With PBE+D2, we obtain for Si₅Ge₃ (#215) (at 1 GPa) a wavenumber of the lowest-lying optical phonon at the Brillouin zone centre (negative if imaginary) of 91.01 cm^-1. Calculations on zirconium titanate (ZrTiO₄) (#115) (at 2 GPa) with DFT (PBEsol) yield a computed direct band gap of 2.462 eV. As measured, ZrTiO4 (alloy, Pbcn) at ambient pressure has a band gap of 3.65 eV (diffuse reflectance at room temperature). With DFT (PBEsol), we obtain for Ge₃Si₃N₈ (#9) a hole effective mass mh* harmonically averaged over directions of 1.418 m0. Calculations on SrKCO₃F (#187) with DFT (PBEsol) (remark: doubtful) yield a hole effective mass mh* harmonically averaged over directions of 1.642 m0. Calculations on ReMg₂B₆ (#191) with PET-OMat-S (machine-learned potential) yield a C44 of 84.36 GPa. Calculations on SiGe₃O₈ (#71) (+3% biaxial strain in the (001) plane) with DFT (PBE) yield a computed direct band gap of 1.511 eV. With PET-OMat-S (machine-learned potential), we obtain for CrAuSr₂O₄ (#123) (remark: not the ground state) a C44 of 22.93 GPa. Calculations on Zn₂SSe (#115) (-1.5% biaxial strain in the (100) plane) with DFT (PBEsol) yield a cell volume per atom of 20 Å^3/atom. Calculations on Mo₂SeTe₃ (#156) (+1.6% uniaxial strain along [0001]) with rev-vdW-DF2 yield a cell volume per atom of 24 Å^3/atom. Calculations on InB7N8 (Imm2) with rev-vdW-DF2 yield a DOS within ~0.4 eV of EF of 0.047 states/eV per atom. With PET-MAD-S 1.6 (machine-learned potential), we obtain for Te3MoO12 (P4/mmm) a cell volume per atom of 14 Å^3/atom. With LDA+SOC, we obtain for Al₄P₃As (#115) (+1.5% biaxial strain in the (001) plane) a computed energy band gap of 1.3 eV. Calculations on CuNi₂Co₂ (#160) (+0.75% biaxial strain in the (0001) plane) with DFT (LDA) yield a unit-cell parameter a of 2.443 Å, a cell parameter along the c axis of 29.85 Å, a density of 9.650 g/cc, an average nearest-neighbor distance of 2.414 Å, a minimum distance from Cu to its nearest neighbors of 2.443 Å and a maximum first-shell Cu–neighbour separation r_max of 2.480 Å. Calculations on Co₂Cu₂Ru (#139) with MACE-MPA-0 (machine-learned potential) yield an E_form of 0.2 eV per atom. With PBE+D3(BJ), we obtain for Al₂SeS (#187) (+2.25% biaxial strain in the (0001) plane) a unit-cell parameter a of 3.718 Å, a cell parameter along the c axis of 15.79 Å, a density of 2.900 g/cc, an average nearest-neighbor distance of 2.405 Å, a minimum distance from Se to its nearest neighbors of 2.449 Å and a maximum first-shell Se–neighbour separation r_max of 2.449 Å. With PET-OMat-S (machine-learned potential), we obtain for SmLaSb2Te2 (P4mm) (+1.5% biaxial strain in the (100) plane) a cell volume per atom of 31 Å^3/atom. With HSE06@PBE, we obtain for GeSn₂N₄ (#11) (+2% uniaxial strain along [001]) a computed energy band gap of 1.7 eV. Calculations on B₂AsSb (#156) with DFT (PBEsol) yield a cell volume per atom of 16 Å^3/atom. Calculations on CdMnPb₂O₄ (#123) with LAK yield a net spin moment of 0.0 μB/atom. Calculations on Nb2VN3 (Cm) with DFT (PBE) yield a unit-cell parameter a of 7.531 Å, a lattice parameter b of 2.907 Å, a cell parameter along the c axis of 5.743 Å, a density of 7.542 g/cc, an average nearest-neighbor distance of 2.150 Å and a β (conventional cell) of 102.5 degrees. Calculations on W₂SSeTe₂ (#156) (-3% biaxial strain in the (0001) plane) with r2SCAN+D3(BJ) yield a unit-cell parameter a of 3.277 Å, a cell parameter along the c axis of 13.64 Å, a density of 9.605 g/cc, an average nearest-neighbor distance of 2.543 Å, a minimum distance from Te to its nearest neighbors of 2.693 Å and a maximum first-shell Te–neighbour separation r_max of 2.700 Å. Calculations on CdMg₃O₄ (#221) (-1% biaxial strain in the (111) plane) with DFT (PBE) yield a unit-cell parameter a of 4.415 Å, a density of 4.811 g/cc, an average nearest-neighbor distance of 2.208 Å, a minimum distance from Cd to its nearest neighbors of 2.208 Å, a maximum first-shell Cd–neighbour separation r_max of 2.208 Å and an ε⊥ (normal to the (111) plane) of 0.572 %. With DFT (PBEsol), we obtain for In₂PAs (#115) a wavenumber of the lowest-lying optical phonon at the Brillouin zone centre (negative if imaginary) of 58.76 cm^-1. Calculations on AlBN₂ (#187) (at 4 GPa) with rVV10 (remark: doubtful) yield a hole effective mass mh* harmonically averaged over directions of 1.869 m0. With GFN1-xTB (tight binding), we obtain for GeSi₅ (#156) a C44 of 39.33 GPa, a ν (Hill average) of 0.273, a HV (empirical estimate) of 6.701 GPa, an aggregate compressional wave velocity VP of 7.337 km/s, an aggregate shear-wave velocity VS of 4.099 km/s and a Debye temperature derived from elastic moduli of 482.5 K. Calculations on SnGeO₄ (#65) (-1% biaxial strain in the (001) plane) with PBEsol+D3(BJ) yield a cell volume per atom of 11 Å^3/atom. Calculations on WMoN2 (P-3m1) (+2.25% shear strain between [1-100] and [0001]) with revTPSS yield a DOS within ~0.2 eV of EF of 0.432 states/eV per atom and an average electron speed at the Fermi level of 7.419 10⁵ m/s. Calculations on SiGe (#51) with PET-MAD-S 1.6 (machine-learned potential) yield a cell volume per atom of 21 Å^3/atom. Calculations on zinc-blende CdTe (F-43m) (+1% uniaxial strain along [111]) with PET-OMAD-S+D3(BJ) (machine-learned potential) yield a cell volume per atom of 33 Å^3/atom. In the lab, unstrained CdTe (F-43m) shows a volume of 34.01 Å³/atom (diffraction). With DFT (LDA), we obtain for Ge₃Si₂C (#44) (+3% uniaxial strain along [001], other dimensions held) a computed energy band gap of 0.0 eV. Calculations on WTiO₅ (#107) with DFT (LDA) yield an E_form of -2.7 eV per atom. With DFT (LDA), we obtain for Ge₂SSe (#6) (+2% biaxial strain in the (001) plane) a cell volume per atom of 21 Å^3/atom.